Computed values

With r2SCAN50, we obtain for KCdP (P63/mmc) a calculated minimum direct energy gap of 3.276 eV. In the lab, unstrained SnS (orthorhombic puckered-layer (Pmcn), Pnma) shows a smallest direct gap of 1.28 eV (300 K, polarized reflection/transmission). With hybrid DFT (HSE06), we obtain for herzenbergite (tin(II) sulfide) (+3% biaxial strain in (001), no Poisson relaxation) a calculated minimum direct energy gap of 1.995 eV, an E_strained − E_unstrained of 8.159 meV/atom and a direction-averaged in-plane stress σ_ip (positive for tension) of 1.541 GPa. Calculations on CuScSe2 (P3m1) with DFT (LDA) (remark: doubtful: it relaxed to a cell whose proportions differ from the given one's by over 8%) yield a calculated minimum direct energy gap of 1.193 eV. Measurements on ZrO2 (tetragonal, P42/nmc) find a smallest direct gap of 5.87 eV (film, nanostructure, 5 nm layers in Al2O3 nanolaminate, Al2O3 absorption subtracted, optical transmission and reflection). With WC, we obtain for t-zirconium dioxide (+1% axial strain in the [100] direction) a calculated minimum direct energy gap of 4.049 eV. Calculations on Ba2GaO3Cl (P4/nmm) (at the lattice parameters of Ba2InO3Cl) with sX-LDA yield a calculated minimum direct energy gap of 2.871 eV. Calculations on Mg2BeHgZn2Te6 (C2) with DD-r2SCANH yield a calculated minimum direct energy gap of 2.391 eV. Calculations on NaBa4AuC2O10 (I-42m) (at 12 GPa) with mBEEF yield a calculated minimum direct energy gap of 3.256 eV. With N12, we obtain for MgAlGaSnAs4 (I-4) (at 1 GPa) a calculated minimum direct energy gap of 0.884 eV. Calculations on GaAl3AsP3 (P3m1) with HISS+SOC yield a calculated minimum direct energy gap of 2.640 eV. In the lab, Cd0.2Zn0.8Se (alloy, zincblende, F-43m) shows a band gap of 2.37 eV (film, 300 K, spectroscopic ellipsometry). Calculations on ordered Cd0.2Zn0.8Se (R3m) with revM11 (remark: doubtful: the k-mesh, or the interpolation on it, may be too coarse) yield a calculated minimum direct energy gap of 7.553 eV. With hybrid DFT (HSE06), we obtain for TaAsO5 (P4/nmm) (-1.2% axial strain in the [110] direction) a calculated minimum direct energy gap of 6.165 eV, an E_strained − E_unstrained of 0.939 meV/atom and a stress along the uniaxial loading direction (positive for tension) of -1.960 GPa. With mBJ, we obtain for ScIn3Ga2N6 (P3m1) a calculated minimum direct energy gap of 1.812 eV.